Computed values

crystal & space group & measured & method & bulk modulus B0 [GPa] \\
\hline
CsRb2Cu3(AsO4)2 & R-3m & - & r2SCAN & 26 \\
Ca3 Na1 S3 Si1 & Pban, orthorhombic & - & r2SCAN & 49 \\
zirconium copper nitride (Zr3CuN) & Cmcm, orthorhombic & - & r2SCAN & 153 \\
orthorhombic CsPbCl3 & Pnma & bulk modulus = 19 GPa (orthorhombic perovskite, 300 K, high-pressure synchrotron powder XRD) & r2SCAN+rVV10 & 24 \\
C1 N4 Sc3 Zr2 & R-3m, rhombohedral & - & r2SCAN & 225 \\
sodium tungsten oxide (Na2W2O7) & Cmc2_1, orthorhombic & - & r2SCAN & 88 \\
Zn2ScAlO5 & P63/mmc & - & r2SCAN & 181 \\
L21 Ni2TiGa & - & - & r2SCAN & 185 \\